Calculated properties

With RPBE, we obtain for a 2D sheet of VS2 (in-plane uniaxial ε = -3%, ⊥ shortest lattice translation) a total magnetic moment per atom of 0.31 μ_B/atom.
With rSCAN, we obtain for Li7Mn4IrO12 [C2] a total magnetic moment per atom of 0.58 μ_B/atom.
Calculations on Fe3RhN [Pm-3m] (-0.8% equibiaxial strain in (111)) with PBE yield a total magnetic moment per atom of 1.39 μ_B/atom. In the lab, unstrained Fe3RhN (Pm-3m) shows a net moment of 1.66 μB/atom (from the saturation magnetisation).
With RPBE, we obtain for FeSn2 [P4/mmm] a total magnetic moment per atom of 0.60 μ_B/atom.
Calculations on VC [P-6m2] (+1% biaxial strain in the (0001) plane) with LDA yield a total magnetic moment per atom of 0.00 μ_B/atom.
With PBE+U, we obtain for Mn3Sn3SiO8 [Cmc21] a total magnetic moment per atom of 0.33 μ_B/atom.
With r2SCAN, we obtain for NiWO4 [P2/c] (AFM stacking of FM (100) layers) a total magnetic moment per atom of 0.00 μ_B/atom.
With PBE0, we obtain for NaMnBi [P4/nmm] (+1.5% biaxial strain in the (110) plane) a total magnetic moment per atom of 0.00 μ_B/atom.
Calculations on FeCoC2 [Pmc21] (on the lattice of FeCoB2) with PBE (remark: doubtful) yield a total magnetic moment per atom of 0.11 μ_B/atom.
Calculations on Sr2RuSnO6 [I4/m] (under an applied pressure of 2.5 GPa) with r2SCAN yield a total magnetic moment per atom of 0.20 μ_B/atom.
With PBE, we obtain for CdCo2O3 [C2/m] (+2% biaxial strain in the (001) plane) a total magnetic moment per atom of 0.00 μ_B/atom.
With PBE, we obtain for MnMoB2 [I-4m2] a total magnetic moment per atom of 0.44 μ_B/atom.